Calculated properties

Crystal; Symmetry; System; Method; Remark; Result; experiment
orthorhombic TaNb₂ intermetallic; Cmmm; -; PBEsol; -; bulk modulus 191 GPa; -
monoclinic MgSn₅Te₆ (magnesium tin telluride); C2/m; -; vdW-DF3-opt1; doubtful: it includes the strain energy of another functional's geometry; formation energy -0.4 eV per atom; -
(110)-oriented orthorhombic distrontium silicide surface; Pnma; t_film = 8.6 Å; rSCAN; doubtful: it includes the strain energy of another functional's geometry; surface energy 0.6 J/m²; -
KICl2; C2/c; (001) surface, 17.3 Å film; SG4; -; ionization potential 6.2 eV; -
tetragonal Y₃Ru₂Au intermetallic; P4/mmm; (110) slab, t_film = 12.0 Å; r²SCAN; -; work function 3.6 eV; -
1T-platinum diselenide; P-3m1; -; r2SCAN+D3(BJ); -; "lattice constant a 3.730 Å; lattice constant c 5.232 Å"; a = 3.728, c = 5.081 Å (1T)
orthorhombic BeHgS₂ (beryllium mercury sulfide); Pna2₁; (100) slab, t_film = 16.0 Å; r2SCAN+SOC; -; electron affinity 4.2 eV; -
rhombohedral MgHf₂Pt₄Zn intermetallic; R-3m; (10-10) slab, t_film = 3.9 Å; r²SCAN; -; density of states within about 0.2 eV of the Fermi level 0.439 states/eV per atom; -
monoclinic BaCuCoF₆ (barium copper cobalt fluoride); C2; -; PBEsol; -; "shear modulus (Hill average) 16.55 GPa; Young's modulus (Hill average) 45.49 GPa; largest spin moment on one atom 2.750 μB; Poisson's ratio (Hill average) 0.375; longitudinal speed of sound in a polycrystal 4.289 km/s; transverse speed of sound in a polycrystal 1.919 km/s"; -
hexagonal KLaO₂ (potassium lanthanum oxide); P6₃/mmc; Ca at the K position (Ca_{K}), 1 out of 8; MS1; doubtful: it includes the strain energy of another functional's geometry; substitution energy 0.8 eV; -
triclinic Ge₂SnTe₄; P-1; Bi at the Ge position (Bi_{Ge}), 1 out of 10; HSEsol; -; density of states within about 0.4 eV of the Fermi level 0.322 states/eV per atom; -
orthorhombic Hf₂TaNbGe₂ (hafnium tantalum niobium germanide); Immm; (100) slab, t_film = 5.7 Å; PBEsol; -; surface energy 2.5 J/m²; -
YHSe₂; -; neutral Se vacancy (V_{Se}) (3-fold site) in a sheet, periodic cell with 32 atoms; HSE06; -; "calculated widest gap near the Fermi level 2.742 eV; calculated gap between filled and empty levels 2.742 eV"; -
tetragonal Ca₂Ir₂In intermetallic; P4/mbm; (100) slab, t_film = 10.3 Å; r²SCAN; -; surface energy 1.1 J/m²; -
tetragonal MgLa₂CoC (magnesium lanthanum cobalt carbide); P4/mmm; Si at the C position (Si_{C}), 1 out of 6; PBEsol; -; substitution energy 0.2 eV; -
tetragonal Fe₃Co intermetallic; P4/nmm; (100) slab, t_film = 8.4 Å; EAM (force field); -; surface energy 1.8 J/m²; -